Simulation summary

Within r²SCAN, Ag3B5O9 (P212121) is found to have a crystal density of 4.96 g/cm3, an energy above the convex hull of competing phases of -3 meV per atom and an E_coh per atom of 5.79 eV per atom.
Within r²SCAN, TiOs3Si2 (0001) (P-3m1, trigonal) is found to have an E_surf of 2.44 J m-2.
Within r²SCAN, Ta6W5Hg2 (0 0 1) (I4/mmm, tetragonal) is found to have an electron work function of 4.36 eV.
Within HSE, chalcopyrite LiGaTe2 (I-42d, tetragonal) is found to have a calculated minimum direct band gap of 2.58 eV and a calculated band gap including spin-orbit coupling of 2.22 eV. In the lab, it shows a band gap of 2.41 eV (chalcopyrite, single crystal, 298 K) and a band gap of 2.31 eV (chalcopyrite).
Sc2Mn3Co (C2/m, monoclinic) was studied in r²SCAN, where its formation enthalpy equals -0.16 eV per atom.
Within r2SCAN+rVV10, Cr2ZrTe4 (C2/m) is found to have an elongation of the Wulff shape of 1.01, a Wulff shape flatness of 1.71, an area fraction of the dominant facet family in the Wulff shape of 45 %, a Wulff-averaged surface energy of 0.55 J m-2, a formation energy of a 5 nm nanoparticle of -0.519 eV per atom and a Wulff crystal sphericity of 0.85.
CaMg3S4 (Pmn21, orthorhombic) was studied in HSE, where its calculated minimum direct band gap equals 4.33 eV and its crystal density equals 2.05 g/cm3.
Zn3BeTe4 (P-43m, cubic) was studied in G0W0 from r2SCAN, where its calculated G₀W₀ gap equals 3.16 eV.
CsPd2Te3 (0001) (R-3m, rhombohedral) was studied in r²SCAN, where its E_surf equals 0.10 J m-2.
Within r²SCAN, ordered KBa0.5Ca0.5H3 (P21/c, monoclinic) is found to have a calculated minimum direct band gap of 3.12 eV.
Within r2SCAN+rVV10, Ca4Mg2RuO4 (I4/mmm, tetragonal) (remark: the magnetic order is undecided) is found to have a maximum magnetic moment on an individual atom of 0.23 μB, a saturation magnetic polarisation Js of 0.01 T, an abs(P(EF)) of 29 % and an energy by which FM order is favored over the best competing order of 0.0 meV per magnetic atom.
Within r2SCAN+rVV10, ZrTe3 (P-3m1, trigonal) is found to have a volume per atom of 32.3 A^3/atom. Experimentally, ZrTe3 (P21/m) has a volume of 28.95 Å³/atom (293 K, diffraction).